First-principles data

Compound; Symmetry; Case; Functional; Remark; Result; observed
Cu2ZnGeS2Se2; Pmn21, No. 31; -; r2SCAN; -; "a-axis lattice constant 7.676 Å; b-axis length 6.644 Å; cell parameter along the c axis 6.307 Å"; -
Cs3GaF6; R-3, No. 148; oxygen dopant on a fluorine site, substituted fraction x = 1/24; HSE06; -; "a-axis lattice constant 6.798 Å; cell parameter along the c axis 16.12 Å; mean nearest-neighbor distance d_NN of the dopant site 1.941 Å; relative change in volume per atom 0.381 %"; -
Cd2HgZn3Se6; P3m1, No. 156; -; r2SCAN; -; "a-axis lattice constant 4.157 Å; cell parameter along the c axis 20.71 Å"; -
MgPb3SnS5; Cm, No. 8; -; r2SCAN; -; "a-axis lattice constant 13.74 Å; b-axis length 4.081 Å; cell parameter along the c axis 10.22 Å"; -
CdZn5S4Se2; Pm, No. 6; -; r2SCAN; -; "a-axis lattice constant 6.808 Å; b-axis length 3.924 Å; cell parameter along the c axis 9.656 Å"; -
SnGe5Se3Te3; Cm, No. 8; indium dopant on a germanium site (site 2 of 5), x_In = 6.67%; r2SCAN; -; "a-axis lattice constant 14.81 Å; b-axis length 4.115 Å; cell parameter along the c axis 12.10 Å; avg. dopant–NN distance (3 neighbors) 2.852 Å; relative change in volume per atom 0.620 %"; -
Mn3Pt; Pm-3m, No. 221; rhenium dopant on a manganese site, substituted fraction x = 1/24; PBEsol; doubtful; "a-axis lattice constant 3.661 Å; avg. dopant–NN distance (12 neighbors) 2.599 Å; relative change in volume per atom 5.830 %"; -
BaTaRuAs2; I-4m2; Ge substituting for As, 1 in 10; r2SCAN; -; "a-axis lattice constant 3.973 Å; cell parameter along the c axis 14.20 Å; avg. dopant–NN distance (4 neighbors) 2.575 Å; relative change in volume per atom 0.079 %"; -
CuO2F2; C2/m; -; r²SCAN+D3(BJ); doubtful; "a-axis lattice constant 6.073 Å; cell parameter along the c axis 7.677 Å"; -
Sc6CrTe2; P-62m; Se substituting for Te, 1 in 6; r2SCAN; -; "a-axis lattice constant 7.605 Å; cell parameter along the c axis 3.927 Å; avg. dopant–NN distance (9 neighbors) 2.996 Å; relative change in volume per atom -1.612 %"; -
Pb7S4Se3; P1, No. 1; tellurium dopant on a selenium site (site 2 of 3), substituted fraction x = 1/6; PBEsol; -; "a-axis lattice constant 4.275 Å; b-axis length 4.267 Å; cell parameter along the c axis 21.16 Å; avg. dopant–NN distance (6 neighbors) 3.079 Å; relative change in volume per atom 1.507 %"; -
spinel zinc gallate; Fd-3m, No. 227; cadmium dopant on a zinc site, substituted fraction x = 1/8; r2SCAN; -; "a-axis lattice constant 8.365 Å; avg. dopant–NN distance (4 neighbors) 2.113 Å; relative change in volume per atom 1.324 %"; -
Ba2PdZn4Ge3; C222, No. 21; gallium dopant on a zinc site (site 3 of 3), substituted fraction x = 1/12; r2SCAN; -; "a-axis lattice constant 6.380 Å; b-axis length 6.390 Å; cell parameter along the c axis 10.47 Å; avg. dopant–NN distance (5 neighbors) 2.603 Å; relative change in volume per atom 0.363 %"; -
GaAl3As4; Cm, No. 8; -; r2SCAN; -; "a-axis lattice constant 26.30 Å; b-axis length 4.017 Å; cell parameter along the c axis 6.951 Å"; -
Y2MnSe4; I41/amd; -; r2SCAN; -; "a-axis lattice constant 8.190 Å; cell parameter along the c axis 11.58 Å"; -
Zr2V3Ir; R-3m; Pt substituting for Ir, 25% Pt; r2SCAN; -; "a-axis lattice constant 5.172 Å; cell parameter along the c axis 12.85 Å; avg. dopant–NN distance (6 neighbors) 2.637 Å; relative change in volume per atom 0.251 %"; -
GeO2; Ama2; -; HSE06; -; "a-axis lattice constant 8.648 Å; b-axis length 9.063 Å; cell parameter along the c axis 5.138 Å"; -
D024 TiPt3; -; cadmium dopant on a titanium site (site 2 of 2), substituted fraction x = 1/8; r2SCAN; -; "a-axis lattice constant 5.566 Å; cell parameter along the c axis 9.053 Å; avg. dopant–NN distance (12 neighbors) 2.818 Å; relative change in volume per atom 0.698 %"; -
LiCaSb; Pnma, No. 62; -; r2SCAN; -; "a-axis lattice constant 7.661 Å; b-axis length 4.634 Å; cell parameter along the c axis 8.334 Å"; a = 7.643, b = 4.632, c = 8.292 Å (on the paper's own axes)
MgZn6S3Te4; Cm, No. 8; arsenic dopant on a tellurium site (site 3 of 4), substituted fraction x = 1/12; r2SCAN; -; "a-axis lattice constant 18.03 Å; b-axis length 4.072 Å; cell parameter along the c axis 10.13 Å; avg. dopant–NN distance (4 neighbors) 2.404 Å; relative change in volume per atom -1.301 %"; -
YGaAl2; P4/mmm, No. 123; thallium dopant on an aluminum site, substituted fraction x = 1/16; r2SCAN; -; "a-axis lattice constant 4.236 Å; cell parameter along the c axis 4.326 Å; avg. dopant–NN distance (12 neighbors) 3.113 Å; relative change in volume per atom 2.076 %"; -
In2Se5; I4/m, No. 87; -; r2SCAN; -; "a-axis lattice constant 7.471 Å; cell parameter along the c axis 7.045 Å"; -
YbCr4Al8; I4/mmm, No. 139; -; PBEsol; -; "a-axis lattice constant 8.806 Å; cell parameter along the c axis 5.028 Å"; -
Y2RuFe3; P63/mmc, No. 194; hafnium dopant on an yttrium site, substituted fraction x = 1/12; PBEsol; -; "a-axis lattice constant 5.019 Å; cell parameter along the c axis 8.529 Å; avg. dopant–NN distance (16 neighbors) 2.974 Å; relative change in volume per atom -0.858 %"; -